Crystal  Space group  System  Theory  Remark  Result  measured
Ga6 Mn1 Nd2  Fm-3m  -  r2SCAN  4f moments left out  largest atomic moment 3.19 μB; magnetisation 0.18 T; size of the spin polarisation at Fermi level 2 %; lead of parallel spins over the best other order 14 meV per magnetic atom  -
chalcopyrite AgGaSe2  I-42d  -  r2SCAN+rVV10  -  calculated least direct gap 0.84 eV  band gap 1.7 eV (optical absorption edge)
Hf3Al3C5  P63/mmc  -  r2SCAN  -  net moment 0.00 μB/atom  -
CaCu5-type ThNi5  -  (20-21) surface plane  r2SCAN  -  surface energy 2.12 J/m2  -